Simulation summary

With r²SCAN+rVV10, we obtain for RbBeBr3 [C2/m] a volume per atom of 29.5 Å^3/atom.

Calculations on Ac1 Cl4 La3 O4 [No. 25] with HSE06 yield a theoretical energy band gap of 5.66 eV.

With HSE06, we obtain for Bi1 Ca2 Cr1 O6 [No. 36] a theoretical energy band gap of 2.47 eV.

With r2SCAN, we obtain for NaCl-type SrS (spin polarization neglected) a volume per atom of 27.6 Å^3/atom. In the lab, SrS (Fm-3m) shows a volume of 27.26 Å³/atom (diffraction).